Crystal; Space group; System; Method; Remark; Result; experiment
Mg3Cd3Se5Te; P3m1; -; DFT (LDA); doubtful: it includes the strain energy of another functional's geometry; formation energy -0.83 eV/atom; -
V2PdAuS4; P312; -; DFT-r2SCAN; -; "lattice constant a 5.486 Å; lattice constant c 15.05 Å; density 6.774 g/cm³; mean distance to the nearest neighbour 2.317 Å"; -
Al2 Cu1 Y1 Zn1; I4mm, tetragonal; -; DFT (LDA); -; density of states within about 0.2 eV of the Fermi level 0.400 states/eV per atom; -
Ge1 Hg1 O3; R-3c, rhombohedral; -; DFT-HSE06; doubtful: it includes the strain energy of another functional's geometry; formation energy -1.00 eV/atom; -
Al1 Cu6 Ti1; Pmm2, orthorhombic; -; DFT-PBEsol; -; "lattice constant a 4.264 Å; lattice constant b 5.087 Å; lattice constant c 4.505 Å; density 7.753 g/cm³; mean distance to the nearest neighbour 2.522 Å"; -
SiO2 (silicon dioxide); P21/c, monoclinic; (001)-plane biaxial strain: -2%; SevenNet-0+D3(BJ) (machine-learned potential); doubtful; volume 15.1 Å³/atom; unstrained SiO2 (P3221): volume = 12.54 Å³/atom (diffraction)
LiO2Br; P42/ncm; +2.4% biaxial strain in the (001) plane; DFT (LDA); doubtful: it relaxed to a cell whose proportions differ from the given one's by over 8%; volume 12.5 Å³/atom; -
Mo1 Ru8; I4/mmm, tetragonal; -; DFT-PBEsol; -; volume 13.6 Å³/atom; -
wurtsalt ZnZrN2; P3m1; -; DFT-PBEsol; -; elastic Debye temperature 533.4 K; -
Ga1 Mn2 Zn5; Pbam, orthorhombic; -; MS0; doubtful: it includes the strain energy of another functional's geometry; formation energy -0.11 eV/atom; -
Al3 Hf2 Mn4; P-3m1, trigonal; -; PBEsol+SOC; -; "density of states within about 0.2 eV of the Fermi level 0.628 states/eV per atom; largest spin moment on one atom 1.404 μB; largest orbital moment on one atom, in size 0.023 μB"; -
Ca1 Cu4 In2 Sn1; R-3m, rhombohedral; -; DFT-HSE06; -; volume 19.9 Å³/atom; -
C6H5I2N; P212121, orthorhombic; (010)-plane biaxial strain: +1%; HSE06+D3(BJ); -; "calculated smallest direct gap 3.813 eV; hole mass (harmonic mean over directions) 3.627 m_e"; -
N; Immm; at 4.5 GPa; rev-vdW-DF2; -; volume 14.1 Å³/atom; -
Au1 Cu2 Pd1 Sn2; P4/nmm, tetragonal; -; rMS-RPBEl; -; calculated band gap 0.00 eV; -
MgTiPd2; Cmmm; -; DFT-PBEsol; -; density of states within about 0.2 eV of the Fermi level 0.739 states/eV per atom; -